DFT results

| formula | symmetry | system | theory | result | experimental value |
|---|---|---|---|---|---|
| yttrium titanium osmium oxide YTiOsO6 | #149 | - | HSE06 | volume 12.2 Å³ per atom | - |
| CdSbAs | I212121 | temperature: 600, bands: hse06, carriers: holes, doping: 19 | strained cells' levels (r2SCAN, without spin-orbit coupling) | holes' deformation potential 1.1 eV | - |
| AlH3 | R-3c | - | r2SCAN | formation energy -0.07 eV per atom | formation enthalpy -11.4 kJ/mol, or -0.0295 eV per atom (by calorimetry) |
| Ca2GeSnTe4 | #6 | start: r²SCAN, carriers: holes | G0W0@r2SCAN, with spin-orbit coupling where it matters, averaged at 300 K, over all directions | mean hole mass by G0W0 0.21 mₑ | - |
| Zn4SeS3 | P-43m | temperature: 300 | Boltzmann equation in PET-MAD, on a structure that the potential relaxed and DFT didn't | mean lattice thermal conductivity at 300 K by the Boltzmann equation in a learned potential 20.98 W/(m K); lattice thermal conductivity in its best direction at 300 K by the Boltzmann equation in a learned potential 20.98 W/(m K); lattice thermal conductivity in its worst direction at 300 K by the Boltzmann equation in a learned potential 20.98 W/(m K); ratio of the best direction's lattice thermal conductivity to the worst's at 300 K by the Boltzmann equation in a learned potential 1.00; mean lattice thermal conductivity with one isotope of each element at 300 K by the Boltzmann equation in a learned potential 22.50 W/(m K); mean width of the phonons, as a share of their frequency, at 300 K by the Boltzmann equation in a learned potential 1.60 % | - |
| As4HgMgSi2 | #82 | - | HSE06 | calculated least direct gap 1.49 eV; calculated band gap with spin-orbit coupling 1.42 eV; density 5.10 g/cm³; energy above competing phases 7 meV/atom | - |
| K2PdS2 | Immm | - | PBEsol | magnetic moment 0.00 μB per atom | - |
| titanium vanadium oxide Ti5V2O13 | #2 | - | r2SCAN+U | lead of parallel spins over the best other order -23 meV per magnetic atom | - |